{"compound": "PZn2", "space_group": "C2/m", "method": "GGA-PBEsol", "density of states within about 0.4 eV of the Fermi level [states/eV per atom]": 0.291, "highest zone-centre vibration of the computed cell [cm⁻¹]": 462.8}
{"compound": "BaRuCdH6", "space_group": "Cm", "method": "rev-vdW-DF2", "volume [Å³ per atom]": 12.1}
{"compound": "Co2VZn", "space_group": "P4/mmm", "method": "r²SCAN", "lowest optical phonon at the zone centre (negative if imaginary) [cm⁻¹]": 180.0}
{"compound": "Mg2PdSc", "space_group": "F-43m", "method": "GGA-PBEsol", "remark": "without LO-TO splitting", "highest zone-center phonon frequency [cm⁻¹]": 292}
{"compound": "InNY3", "space_group": "Pm-3m", "system": "+2.25% biaxial strain parallel to (001), zero out-of-plane strain", "method": "GGA-PBEsol", "computed band gap [eV]": 0.00}
{"compound": "Ga2SSi", "space_group": "I-42d", "system": "uniaxially strained by -1% along [100]", "method": "r²SCAN+D4", "static dielectric constant": 13.7}
{"compound": "α-Bi2O5Se", "space_group": "Aem2", "system": "+1.6% biaxial strain parallel to (100), zero out-of-plane strain", "method": "PET-OMat-S+D3(BJ) (machine-learned potential)", "remark": "without LO-TO splitting", "highest zone-center phonon frequency [cm⁻¹]": 771}
{"compound": "AgF4Na", "space_group": "I4/mcm", "experimental value": "volume = 13.50 Å³/atom (diffraction)", "method": "DFT-LDA", "volume [Å³ per atom]": 12.2}
{"compound": "Br3Cl3Cs2Pu", "space_group": "P1", "method": "GGA-PBEsol", "remark": "doubtful: the gap is so narrow that the bands may be inverted", "hole mass (harmonic mean over directions) [m_e]": 4.308}
{"compound": "Ag2AuIn", "space_group": "P4/mmm", "method": "PET-OMat-S (machine-learned potential)", "lowest optical phonon at the zone centre (negative if imaginary) [cm⁻¹]": 56.20}
{"compound": "CdORb2Se2Zn", "space_group": "Cm", "method": "DD-RSH-CAM", "computed band gap [eV]": 3.58}
{"compound": "ordered InP0.8Sb0.2", "space_group": "I-4m2", "system": "-3% biaxial strain parallel to (001), zero out-of-plane strain", "method": "GFN1-xTB (tight binding)", "remark": "without LO-TO splitting", "highest zone-center phonon frequency [cm⁻¹]": 384}